DFT results

compound & space group & system & method & remark & result & experiment \\
\hline
L12-ordered CrPt$_{3}$ & - & (311) slab, film 7.0 angstroms in thickness & vdW-DF-cx & - & density of states within about 0.2 eV of the Fermi level 1.246 states/eV per atom; spin polarisation near the Fermi level 45.33 %; largest spin moment on one atom 3.148 μB & - \\
Zr$_{8}$Bi & I4/mmm, no. 139 & (001) slab, film 4.2 angstroms in thickness & r²SCAN & - & surface energy 1.41 J/m2 & - \\
In2PAs & Cm & (010) surface, 8.5 Å film & HSE12 & - & ionization energy 5.62 eV & - \\
brownmillerite Sr2In2O5 & Ima2 & Hg substituting for In (6-fold site), 1 in 8 & r²SCAN & - & lattice constant a 15.97 Å; lattice constant b 6.083 Å; lattice constant c 5.828 Å; mean distance from the doped site to its 6 nearest neighbours 2.287 Å; change in volume per atom 0.827 % & - \\
BaPb2PdO4 & I4/mmm & - & r²SCAN & doubtful: the cell and its end members may not have kept one structure & energy of mixing from Ba3PdO4 and Pb3PdO4 in the I4/mmm structure 56.58 meV/atom & - \\
Sr$_{2}$CaAs$_{2}$O$_{8}$ & R-3m, no. 166 & - & GW (G₀W₀@r2SCAN) & - & calculated band gap 7.04 eV & - \\
RhTe$_{6}$Br$_{3}$ & R-3c, no. 167 & - & HSE06+D3(BJ) & - & calculated widest gap near the Fermi level 1.696 eV; calculated gap between filled and empty levels 1.696 eV & - \\
MnCoO4 & Imma & (110) surface, 8.0 Å film & GGA-PBEsol & doubtful & surface energy 0.85 J/m2 & - \\
D024 TiPt$_{3}$ & P6$_{3}$/mmc, no. 194 & Ca replacing Pt (Ca$_{\mathrm{Pt}}$) (site 2 of 2), on 1 of 24 sublattice sites & GGA-PBEsol & - & density of states within about 0.4 eV of the Fermi level 0.596 states/eV per atom & - \\
Ru$_{3}$Ir$_{2}$Ni & P3m1, no. 156 & (11-20) slab, film 8.1 angstroms in thickness & r²SCAN & - & mean distance to the nearest neighbour 2.520 Å; distance between the film's outermost nuclei 6.588 Å; shortest distance between two atoms 2.394 Å & - \\
Nb$_{4}$Mo$_{3}$Cr & P4/mmm, no. 123 & (110) slab, film 9.0 angstroms in thickness & HSE12 & - & work function 4.51 eV & - \\
As$_{2}$O$_{3}$ & - & Si replacing As (Si$_{\mathrm{As}}$) (site 2 of 2) in a sheet, on 1 of 8 sublattice sites & GGA-PBEsol & doubtful & electron affinity 3.26 eV & - \\
Ca2Pt2Ge & Fdd2 & - & MACE-MPA-0 (machine-learned potential) & - & bulk modulus 65 GPa & - \\
IrSiTe & P21/c & (100) surface, 5.8 Å film & GGA-PBEsol & - & surface energy 0.96 J/m2 & - \\
Ba$_{7}$Ca & Fm-3m, no. 225 & Hf replacing Ca (Hf$_{\mathrm{Ca}}$), on 1 of 4 sublattice sites & HSE06 & doubtful: it includes the strain energy of another functional's geometry & substitution energy 3.72 eV & - \\
HgSnS & P2$_{1}$/m, no. 11 & (010) slab, film 6.0 angstroms in thickness & GGA-PBEsol & - & surface energy 0.30 J/m2 & - \\
MgY$_{2}$Pd$_{3}$Al$_{4}$ & P-4m2, no. 115 & - & HSE06 & - & density of states within about 0.4 eV of the Fermi level 0.470 states/eV per atom & - \\
CaLi$_{4}$AsP & P2/m, no. 10 & - & GGA-PBEsol & - & energy of formation -0.84 eV/atom & - \\
Pt$_{3}$Cu$_{7}$ & P-1, no. 2 & neutral missing Cu atom (v$_{\mathrm{Cu}}$) (site 1 of 4), 30-atom simulation cell & GGA-PBEsol & - & density of states within about 0.4 eV of the Fermi level 0.542 states/eV per atom & - \\
AuBi & Fm-3m & (110) surface, 18.6 Å film & WC & - & density of states within about 0.2 eV of the Fermi level 0.502 states/eV per atom & - \\
SmFeO$_{3}$ & Pnma, no. 62 & - & SevenNet-0 (machine-learned potential) & - & volume 12.1 Å³/atom & volume = 11.63 Å³/atom (diffraction) \\
V$_{3}$Mo & Fm-3m, no. 225 & (110) slab, film 6.4 angstroms in thickness & r2SCAN+SOC & - & density of states within about 0.2 eV of the Fermi level 1.321 states/eV per atom & - \\
MgSO$_{4}$ & I-4, no. 82 & (100) slab, film 13.1 angstroms in thickness & LDA & doubtful: it includes the strain energy of another functional's geometry & surface energy 0.48 J/m2 & - \\
Mg$_{3}$MnO$_{4}$ & I4/mmm, no. 139 & (100) slab, film 10.6 angstroms in thickness & r2SCAN+rVV10 & not the ground state & largest spin moment on one atom 4.335 μB & - \\
PtSbAs & P2$_{1}$3, no. 198 & (001) slab, film 9.3 angstroms in thickness & GGA-PBEsol & - & surface energy 1.05 J/m2 & - \\
ZrTiSn & P31m, no. 157 & neutral Ti-on-Zr antisite defect (Ti$_{\mathrm{Zr}}$), 27-atom simulation cell & GGA-PBEsol & - & density of states within about 0.4 eV of the Fermi level 0.798 states/eV per atom & - \\
B2 PdCu & Pm-3m, no. 221 & Ru replacing Cu (Ru$_{\mathrm{Cu}}$), on 1 of 16 sublattice sites & r²SCAN & - & lattice constant a 2.990 Å; mean distance from the doped site to its 8 nearest neighbours 2.624 Å; change in volume per atom 1.036 % & - \\
Ca$_{3}$Mg$_{3}$In$_{8}$ & C2/m, no. 12 & neutral missing Ca atom (v$_{\mathrm{Ca}}$) (17-fold site), 28-atom simulation cell & HSE06 & - & density of states within about 0.4 eV of the Fermi level 0.296 states/eV per atom & - \\
NbTi$_{2}$Te$_{6}$ & C2/m, no. 12 & - & r2SCAN+rVV10 & - & mean distance from Te to its 3 nearest neighbours 2.778 Å & - \\
Nb$_{3}$GaC$_{2}$ & P6$_{3}$/mmc, no. 194 & - & HSE06 & - & density of states within about 0.4 eV of the Fermi level 0.206 states/eV per atom & - \\
Cu2GeSSe2 & Imm2 & - & GGA-PBEsol & - & energy of formation -0.26 eV/atom & - \\
Sc$_{2}$RhZn & Fm-3m, no. 225 & (110) slab, film 9.2 angstroms in thickness & HSE06 & doubtful: it includes the strain energy of another functional's geometry & surface energy 1.40 J/m2 & - \\